Simulation summary

Crystal; Space group; System; Method; Remark; Result; experiment
Zr3Ni3Sb4; #220; -; r2SCANh; -; average volume per atom 18.6 Å3/atom; volume 18.60 Å³/atom (295 K, diffraction)
ZnIn2SnAs4; #121; -; r2SCAN+rVV10; -; "ρ_calc 5.58 g/cm³; ΔE vs. competing phases 6 meV atom⁻¹; cohesive energy 3.13 eV atom⁻¹"; -
Bi7NbSb24S48; #8; -; r2SCAN+rVV10; -; K0 32 GPa; -
BaRh2Zn3; #63; -; r2SCAN+rVV10; -; "equilibrium crystal shape (ECS) elongation 1.1; flatness of the minimum-surface-energy crystal shape 1.04; relative area of the most exposed facet family in the Wulff construction 26 %; weighted surface energy of the Wulff shape 1.24 J/m²; formation energy of a 5 nm nanoparticle -0.229 eV atom⁻¹; equilibrium morphology sphericity 0.96"; -
Ba2AuInO4; #123; -; r2SCAN+rVV10; -; net magnetization 0.00 μB/atom; -
MgFe2O4; #227; -; r2SCAN+U; -; "maximum magnetic moment on an individual atom 4.03 Bohr magnetons; magnetisation μ0M 0.00 T; min(E_non-FM) − EFM -2 meV per magnetic atom"; ordered moment 2.48 μB (spinel, for Fe, Fe3+ on octahedral B site, 14 mol% Mg on A sites, neutron diffraction), saturation magnetisation 0.14 T (spinel, 293 K)
UZr2N3; #164; -; r²SCAN; the magnetic order is undecided; "maximum magnetic moment on an individual atom 1.58 Bohr magnetons; magnetisation μ0M 0.30 T; absolute spin polarisation at the Fermi level 12 %; min(E_non-FM) − EFM 1 meV per magnetic atom"; -
Fe3Ga4; C2/m; -; r²SCAN; -; "ρ_calc 7.73 g/cm³; ΔE vs. competing phases -1 meV atom⁻¹; cohesive energy 3.73 eV atom⁻¹; DOS(EF) 0.35 per eV per atom"; density 7.58 g/cm³ (Fe3Ga4 type, monoclinic, direct density measurement)
HfNbGaC; #186; -; r²SCAN; -; "ρ_calc 9.63 g/cm³; ΔE vs. competing phases 17 meV atom⁻¹; cohesive energy 6.55 eV atom⁻¹; DOS(EF) 0.26 per eV per atom"; -
PbB4O7; #31; neutral oxygen monovacancy; r²SCAN; -; total magnetic moment change ΔM upon vacancy formation 0.00 Bohr magnetons; -
Y4Co4Ga; #12; neutral yttrium monovacancy; r²SCAN; -; total magnetic moment change ΔM upon vacancy formation -0.21 Bohr magnetons; -
FeZn2; #63; -; r²SCAN; -; "ρ_calc 7.91 g/cm³; ΔE vs. competing phases 8 meV atom⁻¹; cohesive energy 2.56 eV atom⁻¹; DOS(EF) 0.31 per eV per atom"; -
PrScO3; #62; (010) face, against: GaN; r²SCAN; 4f levels left out; "semi-local DFT ionization potential (IP) 4.71 eV; electron affinity Eea calculated with a semilocal XC functional -0.19 eV"; -
Ta6Mo; #12; -; r2SCAN+rVV10; -; calculated energy gap 0.00 eV; -
Ti3P-type Ta3Si; -; interstitial nickel atom; r²SCAN; -; "interstitial nickel binding energy -2.11 eV; relaxation volume Ω_rel of an interstitial nickel atom 13.2 Å3; change in total magnetic moment of the cell on adding one Ni atom 0.00 Bohr magnetons"; -
Tb16PdP15; #229; (100) face; r²SCAN; -; γ_surf 0.84 J/m²; -